According to revTPSS, IrPtSi [No. 216] has a volume of 15 Å³ per atom.
According to DFT (LDA), HfHgCu4 [No. 216] has a volume of 13 Å³ per atom.
At the PET-MAD-S 1.6 (machine-learned potential) level, cesium aluminum molybdate [No. 164] shows a volume of 18 Å³ per atom. In the lab, CsAlMo2O8 (P-3m1) shows a volume of 17.87 Å³/atom (diffraction).
At the DFT-HSE06 level, ordered In0.5Al0.5Sb0.25As0.75 [No. 8] shows a volume of 27 Å³ per atom.
At the DFT-r2SCAN level, Ge2Sn5C [No. 25] shows a volume of 27 Å³ per atom.
At the DFT-r2SCAN level, LaAgNiZn [R3m] shows a volume of 20 Å³ per atom.
According to DFT-HSE06, Ta4TiVN6 [No. 174] has a volume of 11 Å³ per atom.
At the DFT-PBEsol level, PbGeSTe [No. 8] shows a volume of 26 Å³ per atom.
At the DFT-r2SCAN level, B4P2AsSb [No. 38] (P = 7.5 GPa) shows a volume of 13 Å³ per atom.
At the revTPSS level, LiBeAs [No. 194] shows a volume of 13 Å³ per atom. Measurements on LiBeAs (P4/nmm) find a volume of 14.57 Å³/atom (diffraction).
At the TPSS level, ordered Mg0.5Cd0.5S [No. 115] shows a volume of 24 Å³ per atom.
At the HISS level, Ba2CaB2Se6 [No. 12] shows a volume of 28 Å³ per atom.
At the OFR2 level, ordered AlP0.75As0.25 [No. 115] (uniaxially strained by +1.6% along [100]) shows a volume of 21 Å³ per atom.
According to MACE-MPA-0 (machine-learned potential), Ti2VSi2 [No. 127] (uniaxially strained by +0.5% along [110]) has a volume of 15 Å³ per atom.
According to DFT-PBEsol, Nb5WC3N3 [No. 156] has a volume of 11 Å³ per atom.
At the BEEF-vdW level, La2PtAl3 [R-3m] shows a volume of 22 Å³ per atom.
At the DFT-r2SCAN level, Li5NBr2 [No. 71] (P = 8 GPa) shows a volume of 14 Å³ per atom.
According to DFT-PBEsol, Zn2GeSe4 [No. 121] has a volume of 24 Å³ per atom.
According to MEAM (force field), face-centered cubic platinum (uniaxially strained by +3% along [111]) has a volume of 15 Å³ per atom. Measurements on unstrained Pt (Fm-3m) find a volume of 15.08 Å³/atom (diffraction).
At the DFT-PBEsol level, LaYInZn [No. 216] shows a volume of 26 Å³ per atom.
According to optB86b-vdW, TeSe2 [C2] (+0.8% uniaxial strain along [010]) (remark: doubtful: it relaxed to a cell whose proportions differ from the given one's by over 8%) has a volume of 27 Å³ per atom.
According to SCAN, MoSi2-type Cr2Al (uniaxially strained by +1% along [100]) has a volume of 12 Å³ per atom.
According to DFT-PBEsol, Ga5PAs4 [I-4m2] (+1.6% biaxial strain in the (001) plane) has a volume of 23 Å³ per atom.
At the DFT (LDA) level, YSeI [No. 59] shows a volume of 33 Å³ per atom.